When chalcopyrite magnesium silicon phosphide (I$\bar{4}$2d, no. 122) is calculated with DFT-HSE06, the theoretical energy gap is 1.99 eV. Experiment gives MgSiP2 (I-42d) a band gap of 2.34 eV (chalcopyrite, UV-vis-NIR transmittance).
When Cu1 In2 Mg2 Pt1 (Fdd2, no. 43) is calculated with DFT-PBE, the total magnetic moment per atom is 0.00 μB per atom.